DFT results

r2SCAN+U gives monoclinic CuNb₂O₆ [No. 14] a magnetic moment of 0.00 Bohr magnetons per atom.
r2SCAN predicts that orthorhombic Li1 O4 Pt1 Rh1 [No. 74] has a compression modulus of 122 GPa.
G₀W₀@r2SCAN predicts that tetragonal In1 Na1 Te2 [No. 140] has a minimum direct band gap Eg (G0W0 on r2SCAN) of 1.88 eV and a ΔEg (direct minus fundamental, G0W0 from r²SCAN) of 0.20 eV.
r2SCAN, of the electrons alone, at long wavelengths gives gamma-LiBO₂ a birefringence Δn of 0.020 and a refractive index (RI) of 1.677.
HSE06 gives layered LiCoO₂ (temperature: 300) a c-axis κl at T = 300 K obtained by solving the BTE at the HSE06 level of 7.57 W/m·K. In experiments on it, the thermal conductivity is 4 W/(m K) (polycrystal, 280 K, steady-state).
r2SCAN+rVV10 predicts that the hexagonal Be3 Ni2 Zr1 (0001) surface [No. 191] has a surface energy of 2.67 J/m2.
r2SCAN predicts that the orthorhombic Ac1 Pb3 (151) surface [No. 63] has a WF of 3.40 eV.
Boltzmann equation in r2SCAN+rVV10, with Si's mass set to 72.6 predicts that tetragonal Be3 Sb2 Si1 Te2 [No. 115] (temperature: 300, mass of: Si, mass: 72.6) has a r2SCAN Boltzmann-transport lattice thermal conductivity κ_lat at 300 K, averaged over x, y and z, with the mass of one element artificially changed of 41.45 W/m·K, a lattice thermal conductivity along the most conductive direction at 300 K (BTE, r2SCAN, atomic mass of one element changed) of 46.96 W/m·K, a κ_lat along the lowest-conductivity axis (T = 300 K, BTE, r²SCAN, mass of one atomic species changed) of 30.43 W/m·K, a lattice thermal conductivity anisotropy κ_max/κ_min at 300 K with one element's mass changed (BTE, r2SCAN) of 1.54, a r2SCAN BTE isotope-pure κph at T = 300 K, averaged over directions, with one element assigned a different mass of 49.41 W/m·K and a mean phonon Γ/ω at 300 K (r2SCAN BTE, atomic mass of one species altered) of 0.31 %.